compound	symmetry	case	functional	remark	result	experimental value
Sn5C3Ge2	I-4m2	-	r2SCAN	-	softest optical mode frequency at q = 0 (negative if unstable) 41.69 cm⁻¹	-
Fr3Cs3H2F4	C2/m	-	PBEsol	-	hole effective mass (harmonic mean over directions) 6.934 m0; modulus of rigidity (Hill average) 9.31 GPa; Hill-averaged Young's modulus 23.90 GPa; highest Γ-point phonon frequency of the simulation cell 672.2 cm⁻¹; E_mix (ref. Fr3HF2 and Cs3HF2, both P-3m1) 1.291 meV per atom; Poisson's ratio ν_H in the Hill approximation 0.283	-
PdNiCuGa	I-4m2	-	HSE12	-	density of electronic states g(E) within roughly 0.2 eV on either side of the Fermi level 0.189 states/eV per atom; average v_F 12.21 10⁵ m/s	-
Pb3CdSSe3	Imm2	(001)-plane biaxial strain: -1%	r2SCAN+rVV10	-	a-axis lattice constant 4.061 angstrom; b-axis lattice constant 8.464 angstrom; lattice parameter c 12.33 angstrom; mass density 7.859 g cm⁻³; average nearest-neighbour interatomic distance 2.769 angstrom; minimum distance from Pb to its nearest neighbors 2.695 angstrom	-
ScHfAl	P4/nmm	lattice parameters set to ScHfSn values	r2SCAN	-	average nearest-neighbour interatomic distance 2.983 angstrom; ⟨d⟩ from the Al site to its 9 NNs 3.015 angstrom	-
Ba2Pt2RhAuB4	C222	-	LDA	-	atomic volume 17.0 A^3/atom	-
KGe2H3O5	P1	-	r2SCAN	-	softest optical mode frequency at q = 0 (negative if unstable) 52.58 cm⁻¹; relative permittivity ε_r (electronic contribution, averaged over directions) 2.677; polarization-averaged long-wavelength refractive index 1.636	-
CaCu4In	F-43m	-1.5% [001] uniaxial strain	HSE03	-	calculated energy band gap 0.00 eV	-
MgZn4SeTe4	R3m	1 GPa	PBEsol	-	softest optical mode frequency at q = 0 (negative if unstable) 24.68 cm⁻¹	-
LaAuMgSb2	P3m1	-	r2SCAN	doubtful: the gap is so narrow that the bands may be crossed or inverted	calculated direct band gap 0.255 eV	-
VNb4N5	P-6m2	-	HISS	-	density of electronic states g(E) within roughly 0.2 eV on either side of the Fermi level 0.027 states/eV per atom	-
MgHg2Se2Te	Imm2	-	PBEsol	-	softest optical mode frequency at q = 0 (negative if unstable) 23.39 cm⁻¹	-
Ta2Se	P4/nmm	-0.8% [110] uniaxial strain	r2SCAN+D3(BJ)	-	calculated energy band gap 0.00 eV	unstrained Ta2Se (P4/nmm): band gap 0 eV (a metal, no gap)
chalcopyrite copper indium sulfide	I-42d	-	PET-OMat-S (machine-learned potential)	-	atomic volume 21.7 A^3/atom	volume 21.20 Å³/atom (diffraction)
BeCd2Te3	P3m1	(0001)-plane biaxial strain: +2.4%	PBEsol	without LO-TO splitting	top zone-centre optical mode 470 cm⁻¹	-
MgBe2As2	P-3m1	-	r2SCAN	-	calculated direct band gap 2.873 eV	-
indium monoselenide	C2/m	-	r2SCAN+D3(BJ)	-	mean bond length at the In site for 4-fold coordination 2.686 angstrom	-
GdYMn2Fe2Si4	C222	-	r2SCAN	doubtful	atomic volume 15.8 A^3/atom	-
chalcopyrite magnesium silicon nitride	I-42d	(001)-plane biaxial strain: +1%	DD-RSH-CAM	-	calculated energy band gap 5.74 eV	unstrained MgSiN2 (Pna21): band gap 5.6 eV (X-ray emission and absorption)
Zr4PtCu	I422	-	PBEsol	-	elastic constant C33 191.8 GPa; elastic constant C44 35.08 GPa; Poisson's ratio ν_H in the Hill approximation 0.394; longitudinal wave speed c_L in a polycrystal 4.423 km/s; speed of sound (shear waves, polycrystal) 1.849 km/s; elastic Debye temperature θ_D 233.2 K	-
PdAg	P-6m2	-	PBEsol	-	formation enthalpy -0.04 eV/atom	-
Ga4N3P	P3m1	-	HSE06	-	formation enthalpy -0.33 eV/atom	-
Cd4ZnS4Te	Imm2	-	r2SCAN	-	softest optical mode frequency at q = 0 (negative if unstable) 29.27 cm⁻¹	-
Ti6WO12	R-3	-	HSE06	-	magnetic moment per atom 0.32 μB per atom	-